Simulation summary

r2SCAN predicts that Al<sub>4</sub>FeIrY<sub>2</sub> [Amm2] has a stiffness coefficient c<sub>11</sub> of 144 GPa, a stiffness coefficient c<sub>12</sub> of 96.0 GPa, a stiffness coefficient c<sub>13</sub> of 50.2 GPa, a stiffness coefficient c<sub>22</sub> of 174 GPa, a stiffness coefficient c<sub>23</sub> of 61.7 GPa and a stiffness coefficient c<sub>33</sub> of 134 GPa.

r2SCAN gives R-Nb2O5 [C2/m] a stiffness coefficient c<sub>11</sub> of 290 GPa, a stiffness coefficient c<sub>12</sub> of 160 GPa, a stiffness coefficient c<sub>13</sub> of 91.4 GPa, a stiffness coefficient c<sub>22</sub> of 317 GPa, a stiffness coefficient c<sub>23</sub> of 63.6 GPa and a stiffness coefficient c<sub>33</sub> of 233 GPa.

r2SCAN+rVV10 predicts that potassium pyruvate [P2<sub>1</sub>/c] has a stiffness coefficient c<sub>46</sub> of 1.8 GPa.

r2SCAN+U predicts that Ba<sub>3</sub>CrO<sub>9</sub>Sn<sub>2</sub> [C2/m] has a stiffness coefficient c<sub>44</sub> of 102 GPa, a stiffness coefficient c<sub>55</sub> of 103 GPa, a stiffness coefficient c<sub>66</sub> of 107 GPa, a stiffness coefficient c<sub>15</sub> of 8.7 GPa, a stiffness coefficient c<sub>25</sub> of -3.1 GPa and a stiffness coefficient c<sub>35</sub> of 2.8 GPa.

r2SCAN gives Au<sub>2</sub>CaSn<sub>2</sub> [C2/m] a stiffness coefficient c<sub>46</sub> of -2.5 GPa.

r2SCAN predicts that sodium metaphosphate [P-1] has a stiffness coefficient c<sub>44</sub> of 19.9 GPa, a stiffness coefficient c<sub>55</sub> of 29.2 GPa, a stiffness coefficient c<sub>66</sub> of 22.8 GPa, a stiffness coefficient c<sub>14</sub> of -3.0 GPa, a stiffness coefficient c<sub>15</sub> of 6.4 GPa and a stiffness coefficient c<sub>16</sub> of 0.9 GPa.

r2SCAN gives stannite copper manganese tin sulfide a stiffness coefficient c<sub>11</sub> of 92.4 GPa, a stiffness coefficient c<sub>12</sub> of 64.9 GPa, a stiffness coefficient c<sub>13</sub> of 60.8 GPa, a stiffness coefficient c<sub>33</sub> of 94.1 GPa, a stiffness coefficient c<sub>44</sub> of 34.5 GPa and a stiffness coefficient c<sub>66</sub> of 39.7 GPa.

r2SCAN+rVV10 gives BaLa<sub>2</sub>Te<sub>4</sub> [Pnma] a stiffness coefficient c<sub>11</sub> of 58.9 GPa, a stiffness coefficient c<sub>12</sub> of 25.7 GPa, a stiffness coefficient c<sub>13</sub> of 23.9 GPa, a stiffness coefficient c<sub>22</sub> of 66.1 GPa, a stiffness coefficient c<sub>23</sub> of 32.2 GPa and a stiffness coefficient c<sub>33</sub> of 61.3 GPa.

r2SCAN predicts that RuZn<sub>6</sub> [Fm-3m] has a stiffness coefficient c<sub>11</sub> of 160 GPa, a stiffness coefficient c<sub>12</sub> of 101 GPa and a stiffness coefficient c<sub>44</sub> of 82.5 GPa.

r2SCAN predicts that AlHfY [P4/nmm] has a stiffness coefficient c<sub>11</sub> of 106 GPa, a stiffness coefficient c<sub>12</sub> of 68.0 GPa, a stiffness coefficient c<sub>13</sub> of 40.4 GPa, a stiffness coefficient c<sub>33</sub> of 134 GPa, a stiffness coefficient c<sub>44</sub> of 33.1 GPa and a stiffness coefficient c<sub>66</sub> of 59.8 GPa.

r2SCAN+rVV10 predicts that C<sub>9</sub>H<sub>7</sub>NaO<sub>7</sub> [P-1] has a stiffness coefficient c<sub>45</sub> of -4.8 GPa, a stiffness coefficient c<sub>46</sub> of -1.4 GPa and a stiffness coefficient c<sub>56</sub> of 4.6 GPa.

r2SCAN gives Al<sub>2</sub>Au<sub>3</sub>Zr<sub>2</sub> [C2/m] a stiffness coefficient c<sub>44</sub> of 72.1 GPa, a stiffness coefficient c<sub>55</sub> of 58.9 GPa, a stiffness coefficient c<sub>66</sub> of 68.0 GPa, a stiffness coefficient c<sub>15</sub> of 2.9 GPa, a stiffness coefficient c<sub>25</sub> of -4.6 GPa and a stiffness coefficient c<sub>35</sub> of 5.4 GPa.

r2SCAN predicts that ordered Ba<sub>0.5</sub>Sr<sub>1.5</sub>Zn [P4mm] has a stiffness coefficient c<sub>11</sub> of 39.5 GPa, a stiffness coefficient c<sub>12</sub> of 8.4 GPa, a stiffness coefficient c<sub>13</sub> of 9.2 GPa, a stiffness coefficient c<sub>33</sub> of 32.1 GPa, a stiffness coefficient c<sub>44</sub> of 10.0 GPa and a stiffness coefficient c<sub>66</sub> of 13.3 GPa.

r2SCAN predicts that rocksalt hafnium monocarbide [Fm-3m] has a stiffness coefficient c<sub>11</sub> of 520 GPa, a stiffness coefficient c<sub>12</sub> of 109 GPa and a stiffness coefficient c<sub>44</sub> of 188 GPa. When HfC (Fm-3m) is measured, the C11 is 500 GPa, the C12 is 114 GPa (B1 NaCl, 298 K) and the C44 is 180 GPa.

r2SCAN gives InNa<sub>3</sub>O<sub>8</sub>P<sub>2</sub> [C2/m] a stiffness coefficient c<sub>11</sub> of 163 GPa, a stiffness coefficient c<sub>12</sub> of 37.1 GPa, a stiffness coefficient c<sub>13</sub> of 46.6 GPa, a stiffness coefficient c<sub>22</sub> of 180 GPa, a stiffness coefficient c<sub>23</sub> of 45.9 GPa and a stiffness coefficient c<sub>33</sub> of 136 GPa.

r2SCAN predicts that BFe<sub>2</sub>Nb [Cmcm] has a stiffness coefficient c<sub>11</sub> of 328 GPa, a stiffness coefficient c<sub>12</sub> of 166 GPa, a stiffness coefficient c<sub>13</sub> of 146 GPa, a stiffness coefficient c<sub>22</sub> of 428 GPa, a stiffness coefficient c<sub>23</sub> of 94.6 GPa and a stiffness coefficient c<sub>33</sub> of 352 GPa.

r2SCAN+rVV10 gives brucite Mg(OH)2 [P-3m1] a stiffness coefficient c<sub>11</sub> of 177 GPa, a stiffness coefficient c<sub>12</sub> of 50.3 GPa, a stiffness coefficient c<sub>13</sub> of 16.8 GPa, a stiffness coefficient c<sub>33</sub> of 79.0 GPa, a stiffness coefficient c<sub>44</sub> of 31.9 GPa and a stiffness coefficient c<sub>14</sub> of -2.2 GPa. As measured, it has a C11 of 156.7 GPa (brucite, trigonal, single crystal, 300 K, Brillouin scattering), a C12 of 44.4 GPa (brucite (CdI2-type, trigonal), single crystal, 300 K, Brillouin spectroscopy), a C13 of 12 GPa (brucite, trigonal, single crystal, 300 K, Brillouin scattering), a C33 of 46.3 GPa (brucite, trigonal, single crystal, 300 K, Brillouin scattering) and a C44 of 21.7 GPa (brucite, trigonal, single crystal, 300 K, Brillouin scattering).

r2SCAN predicts that CoMg<sub>8</sub> [I4/mmm] has a stiffness coefficient c<sub>11</sub> of 47.0 GPa, a stiffness coefficient c<sub>12</sub> of 38.3 GPa, a stiffness coefficient c<sub>13</sub> of 37.3 GPa, a stiffness coefficient c<sub>33</sub> of 58.4 GPa, a stiffness coefficient c<sub>44</sub> of 51.4 GPa and a stiffness coefficient c<sub>66</sub> of 48.2 GPa.

r2SCAN predicts that FO<sub>4</sub>VZr [C2/m] has a stiffness coefficient c<sub>44</sub> of 21.7 GPa, a stiffness coefficient c<sub>55</sub> of 62.0 GPa, a stiffness coefficient c<sub>66</sub> of 26.3 GPa, a stiffness coefficient c<sub>15</sub> of 30.0 GPa, a stiffness coefficient c<sub>25</sub> of 0.0 GPa and a stiffness coefficient c<sub>35</sub> of 18.1 GPa.

r2SCAN gives potassium lithium sulfate [P31c] a stiffness coefficient c<sub>11</sub> of 50.7 GPa, a stiffness coefficient c<sub>12</sub> of 38.3 GPa, a stiffness coefficient c<sub>13</sub> of 24.4 GPa, a stiffness coefficient c<sub>33</sub> of 83.1 GPa, a stiffness coefficient c<sub>44</sub> of 22.4 GPa and a stiffness coefficient c<sub>15</sub> of 7.0 GPa.

r2SCAN gives ordered CaAu<sub>2</sub>Ga<sub>1.5</sub>Al<sub>0.5</sub> [P-4m2] a stiffness coefficient c<sub>11</sub> of 120 GPa, a stiffness coefficient c<sub>12</sub> of 53.2 GPa, a stiffness coefficient c<sub>13</sub> of 78.5 GPa, a stiffness coefficient c<sub>33</sub> of 134 GPa, a stiffness coefficient c<sub>44</sub> of 28.1 GPa and a stiffness coefficient c<sub>66</sub> of 20.0 GPa.

r2SCAN gives InNbO4 [Cmmm] a stiffness coefficient c<sub>44</sub> of 58.2 GPa, a stiffness coefficient c<sub>55</sub> of 116 GPa and a stiffness coefficient c<sub>66</sub> of 28.2 GPa.

r2SCAN gives Ba<sub>2</sub>In<sub>2</sub>Zn [C2/m] a stiffness coefficient c<sub>46</sub> of -0.5 GPa.

r2SCAN+U gives FeSb4O12 [P1] a stiffness coefficient c<sub>45</sub> of -4.8 GPa, a stiffness coefficient c<sub>46</sub> of -2.9 GPa and a stiffness coefficient c<sub>56</sub> of 3.8 GPa.

r2SCAN+rVV10 predicts that Sn4As3 [R-3m] has a stiffness coefficient c<sub>11</sub> of 111 GPa, a stiffness coefficient c<sub>12</sub> of 35.8 GPa, a stiffness coefficient c<sub>13</sub> of 30.1 GPa, a stiffness coefficient c<sub>33</sub> of 83.5 GPa, a stiffness coefficient c<sub>44</sub> of 44.6 GPa and a stiffness coefficient c<sub>14</sub> of 12.6 GPa.

r2SCAN predicts that HfZnZr [Fmmm] has a stiffness coefficient c<sub>44</sub> of 61.5 GPa, a stiffness coefficient c<sub>55</sub> of 29.3 GPa and a stiffness coefficient c<sub>66</sub> of 9.7 GPa.

r2SCAN gives Ag<sub>2</sub>AsCuO<sub>4</sub> [P1] a stiffness coefficient c<sub>45</sub> of 7.6 GPa, a stiffness coefficient c<sub>46</sub> of -2.2 GPa and a stiffness coefficient c<sub>56</sub> of -4.7 GPa.

r2SCAN predicts that ordered Ba<sub>0.25</sub>Sr<sub>0.75</sub>SnO<sub>3</sub> [Pm] has a stiffness coefficient c<sub>11</sub> of 277 GPa, a stiffness coefficient c<sub>12</sub> of 119 GPa, a stiffness coefficient c<sub>13</sub> of 101 GPa, a stiffness coefficient c<sub>22</sub> of 264 GPa, a stiffness coefficient c<sub>23</sub> of 93.6 GPa and a stiffness coefficient c<sub>33</sub> of 278 GPa.

r2SCAN+U gives Cr<sub>3</sub>O<sub>24</sub>P<sub>6</sub>W [P1] a stiffness coefficient c<sub>45</sub> of -2.6 GPa, a stiffness coefficient c<sub>46</sub> of 0.1 GPa and a stiffness coefficient c<sub>56</sub> of -2.3 GPa.

r2SCAN+U predicts that AlCa<sub>2</sub>CoO<sub>5</sub> [P1] has a stiffness coefficient c<sub>24</sub> of 2.6 GPa, a stiffness coefficient c<sub>25</sub> of -0.6 GPa, a stiffness coefficient c<sub>26</sub> of 0.9 GPa, a stiffness coefficient c<sub>34</sub> of 2.4 GPa, a stiffness coefficient c<sub>35</sub> of -0.4 GPa and a stiffness coefficient c<sub>36</sub> of 5.4 GPa.

r2SCAN gives C<sub>2</sub>Hf<sub>4</sub>SSn [P-6m2] a stiffness coefficient c<sub>11</sub> of 289 GPa, a stiffness coefficient c<sub>12</sub> of 77.6 GPa, a stiffness coefficient c<sub>13</sub> of 103 GPa, a stiffness coefficient c<sub>33</sub> of 301 GPa and a stiffness coefficient c<sub>44</sub> of 120 GPa.

r2SCAN gives O<sub>6</sub>RuSr<sub>2</sub>Ti [Fm-3m] a stiffness coefficient c<sub>11</sub> of 356 GPa, a stiffness coefficient c<sub>12</sub> of 111 GPa and a stiffness coefficient c<sub>44</sub> of 94.8 GPa.